Computed values

| compound | symmetry | functional | result | experiment |
|---|---|---|---|---|
| hexagonal KSi2 | P63/mmc | DFT-r2SCAN | theoretical band gap 0.00 eV | - |
| orthorhombic ZrSe4 | Cmmm | HSE06+D3 | theoretical band gap 0.00 eV | - |
| CsNaH2 | P3121 | DFT-r2SCAN | shear modulus 7.2 GPa; Young's modulus 18 GPa | - |
| cubic CeB6 | Pm-3m | DFT-PBE | shear modulus 118.9 GPa; Young's modulus 289 GPa | - |
| monoclinic Li2O | P2/m | r2SCANh | theoretical least direct gap 4.37 eV; density 2.01 g/cm³ | Li2O (Fm-3m): density 2 g/cm³ (293 K) |
| cubic Cs2PoCl6 | Fm-3m | DFT-HSE06 | theoretical least direct gap 4.26 eV | - |
| rhombohedral CeNiAl4Ge2 | R-3m | DFT-r2SCAN | largest atomic moment 0.95 μB; magnetisation 0.00 T; size of the spin polarisation at Fermi level 0.0 %; lead of parallel spins over the best other order -8 meV per magnetic atom | - |
| monoclinic UO3 | P2/m | DFT-r2SCAN | bulk modulus 49 GPa | - |
| Na2ZnO2 | P21/c | DFT-r2SCAN | density 3.68 g/cm³; energy above competing phases -4 meV/atom; cohesive energy 3.40 eV/atom | - |
| tetragonal NaMnSe2 | I-42d | DFT-PBE | magnetic moment 0.00 μB per atom | - |
| tetragonal Co2Pt5Sn | P4/mmm | DFT-PBE | magnetic moment 0.69 μB per atom | - |
| monoclinic AgCuZr2S4 | C2/m | DFT-r2SCAN | density 5.51 g/cm³; energy above competing phases 200 meV/atom; cohesive energy 4.90 eV/atom; states at Fermi level 0.40 per eV per atom | - |
| orthorhombic K2CuVSe4 | Fddd | r2SCAN+rVV10 | volume 26.7 Å³ per atom | volume 27.39 Å³/atom (293 K, diffraction) |
| TaRe2P2 | Pmm2 | DFT-PBE | magnetic moment 0.00 μB per atom | - |
| SrGe | Pnma | DFT-r2SCAN | magnetic moment 0.00 μB per atom | - |
| tetragonal CaFe2S4 | P4/nbm | DFT-r2SCAN | magnetic moment 0.00 μB per atom | - |